Calculated properties

[HSE06] Ba₃Pt₇Cu₂ [R3̄m], neutral V_Ba defect (20-fold site), 36-atom cell, from the pure elements (remark: doubtful: it includes the strain energy of another functional's geometry): formation enthalpy = 3.74 eV
[HISS+SOC] (112̄0)-oriented CdGaSbSe surface [R3m], 10.8 Å film: calculated Eg^dir = 1.855 eV
[rVV10] PdNb₂Se₆ [C2/m], neutral Pd_Se defect (site 1 of 3), 45-atom cell: density of electronic states g(E) within roughly 0.4 eV on either side of the Fermi level = 0.275 states/eV per atom
[HSEsol] ZrTi3Ge2 [I4mm], (100) surface, 3.7 Å film: density of electronic states g(E) within roughly 0.2 eV on either side of the Fermi level = 0.699 states/eV per atom
[r²SCAN] AcPtI, neutral V_Ac defect in a sheet, 24-atom cell (remark: doubtful): work function φ = 4.83 eV
[r²SCAN+SOC] Sc2ZrZn [P4/mmm], neutral Zn vacancy, 32-atom cell: density of electronic states g(E) within roughly 0.4 eV on either side of the Fermi level = 1.038 states/eV per atom
[r²SCAN+D3(BJ)] (100)-oriented YAu₂Al₂ surface [I4/mmm], 4.1 Å film: density of electronic states g(E) within roughly 0.2 eV on either side of the Fermi level = 1.006 states/eV per atom
[HSE06] (100)-oriented FrLiZnPo₂ surface [I4̄m2], 6.8 Å film: calculated Eg^dir = 1.371 eV
[HSE12] Sc₈SnSiGe₂S₄ [C2/m]: calculated band gap Eg = 0.00 eV
[PBEsol] (112̄0)-oriented Cd₄ZnSe₅ surface [R3m], 4.2 Å film: electron affinity χ = 3.79 eV
[PBEsol] (010)-oriented MgNi₂As surface [Cmcm], 14.4 Å film: density of electronic states g(E) within roughly 0.2 eV on either side of the Fermi level = 0.401 states/eV per atom
[HSE06] Sc3Te2Se2 [C2/m], (110) surface, 3.7 Å film (remark: doubtful: it includes the strain energy of another functional's geometry): surface energy σ = 0.60 J m-2
[PBEsol] KZrTe₂ [R3m]: lowest zone-center optical phonon frequency (negative if imaginary) = 93.67 cm^-1
[HSE06] (112̄0)-oriented GaBN₂ surface [P3m1], 8.6 Å film: calculated band gap Eg = 3.33 eV
[r²SCAN+D4] Mg₈Sb₃AsN₂ [Amm2] (remark: doubtful: it includes the strain energy of another functional's geometry): formation enthalpy = -0.65 eV per atom
[PBEsol] Sb4SeTe5, neutral Te vacancy (site 2 of 3) in a sheet, 20-atom cell, from the pure elements: formation enthalpy = 1.21 eV
[r²SCAN] (110)-oriented wolframite-type scandium niobate surface [P2/c], 11.0 Å film: calculated band gap Eg = 3.32 eV; vs experimental value: ScNbO4 (P2/c): optical gap = 4.8 eV (from a fit with excitons, not a Tauc plot, at room temperature, by diffuse reflectance, on a powder)
[PBEsol] HfZrBiSb [P3̄m1]: density of electronic states g(E) within roughly 0.2 eV on either side of the Fermi level = 0.331 states/eV per atom, Hill shear modulus = 43.12 GPa, Hill-averaged Young's modulus = 112.8 GPa, C11 = 126.2 GPa, C12 = 77.60 GPa, C13 = 85.00 GPa
[MGGAC] (110)-oriented Ag₈In₂Sn surface [C2/m], 8.1 Å film: density of electronic states g(E) within roughly 0.2 eV on either side of the Fermi level = 0.314 states/eV per atom
[r²SCAN] K₃YCl₆ [R3̄], neutral Clᵢ defect, 30-atom cell: total magnetic moment per cell = 1 Bohr magnetons, maximum site-projected spin moment = 0.430 Bohr magnetons
[HSEsol] (101)-oriented RhCu₄Zn₅ surface [P4/mmm], 8.7 Å film (remark: doubtful: it includes the strain energy of another functional's geometry): surface energy σ = 1.79 J m-2
[HSE06] Al2Ge2O7 [Fd-3m]: volume = 9.2 Å3/atom; vs experimental value: Al2Ge2O7 (C2/c): volume = 11.39 Å³/atom (diffraction)
[rVV10] TiGeTe4 [Cmc21], sheet, 1 layer: electron affinity χ = 4.33 eV
[PBEsol+D3] Ba₂LuBiO₆ [C2/m], Ge_Bi defect, 1 in 4: calculated width of the largest electronic gap close to EF = 1.611 eV, calculated HOMO-LUMO energy gap ΔEHL = 0.000 eV
[HSE06] RuPt₄NiSi₄ [Pm]: calculated band gap Eg = 0.00 eV
[HSE06] La₈Zn [I4/mmm]: density of electronic states g(E) within roughly 0.2 eV on either side of the Fermi level = 1.156 states/eV per atom
[HSE06] Mo₂P₃As [Cm], neutral As_P defect (next to 1 As and 4 Mo), 36-atom cell, from the pure elements (remark: doubtful: it includes the strain energy of another functional's geometry): formation enthalpy = 0.69 eV
[r²SCAN] (001)-oriented RbTlAu₂I₄ surface [I222], 4.3 Å film: calculated band gap Eg = 3.38 eV
[PBEsol+DMFT] PtNiCu₃ [Imm2]: calculated band gap Eg = 0.00 eV
[r²SCAN] NbRh [Pmma], Cd_Rh defect (site 1 of 2), 1 in 12: density of electronic states g(E) within roughly 0.4 eV on either side of the Fermi level = 0.827 states/eV per atom
[LDA] Zr2Co2Sn [Cmmm], (110) surface, 11.2 Å film: surface energy σ = 2.06 J m-2
[optB88-vdW] La5PtZn4 [P4/mmm], (101) surface, 14.5 Å film: calculated band gap Eg = 0.00 eV